Al₃Ga₃S₆TeSe₂ in Cm / HSE06 hybrid DFT / volume: 24 Å³ per atom
Zr₃RuZn₂ in P4/mmm / MACE-MPA-0 (machine-learned potential) / volume: 18 Å³ per atom
Sn₄Si₃ in R3m, -1% equibiaxial strain in (0001) / PET-OMat-S (machine-learned potential) / volume: 29 Å³ per atom
FePt in R3̄m / rMS-RPBEl / volume: 14 Å³ per atom; vs experimental value: FePt (P4/mmm): volume 13.70 Å³/atom (diffraction)
Ta₂Co₃NiSi₆ in R3m / r2SCAN meta-GGA / volume: 14 Å³ per atom
Nb₃Co₈Pt in P3m1, under 12 GPa pressure / DFT (PBEsol) / volume: 12 Å³ per atom
CaB4O7 in Cmcm, +1.2% biaxial strain in the (001) plane / SevenNet-0 (machine-learned potential) / volume: 9 Å³ per atom
HfS2 in P42/nmc / DFT (PBEsol) / volume: 20 Å³ per atom
Au₄CuBi₄ in I4̄2m, under 4 GPa pressure / PET-OMat-S (machine-learned potential) / volume: 24 Å³ per atom
Hf₂ZrNi₄Si₄ in Immm, uniaxially strained by +1% along [001] / HSE06 hybrid DFT / volume: 14 Å³ per atom
C2H6Hg2O6S2 in C2/c, at 6 GPa / r2SCAN+D3(BJ) / volume: 10 Å³ per atom
MnFe₂PdNi₂ in Pmmm, under 3 GPa pressure / PET-OMat-S (machine-learned potential) / volume: 11 Å³ per atom
monoclinic NaNiO₂, +1.5% equibiaxial strain in (001) / MACE-MPA-0 (machine-learned potential) / volume: 10 Å³ per atom; vs experimental value: unstrained NaNiO2 (C2/m): volume 9.98 Å³/atom (diffraction)
MgZn₃S₂TeSe in Pm / PET-OMat-S (machine-learned potential) / volume: 24 Å³ per atom
ZrSeS₄ in P2/m / rev-vdW-DF2 / volume: 22 Å³ per atom
Pb₂TiO₄ in I4/mmm, under 9 GPa pressure / r2SCAN meta-GGA / volume: 13 Å³ per atom
antiperovskite Sr3SnO in Pm-3m / MACE-MPA-0 (machine-learned potential) / volume: 27 Å³ per atom
CdAlH₅ in Immm / optB88-vdW / volume: 11 Å³ per atom
Sc₂CoSn in P4/mmm / MACE-MPA-0 (machine-learned potential) / volume: 19 Å³ per atom
V₃In in P4/mmm / rev-vdW-DF2 / volume: 15 Å³ per atom
MgHf₂N in R3̄m, initial symmetry R3̄m / MACE-MPA-0 (machine-learned potential) / volume: 17 Å³ per atom
Ni4SiGe in Pmn21 / HSE06 hybrid DFT / volume: 11 Å³ per atom
Cs₂Cu₂HfSe₄ in P1 / r2SCAN meta-GGA / volume: 30 Å³ per atom
ZrS₂ in P6₃mc / HSE06+D3(BJ) / volume: 22 Å³ per atom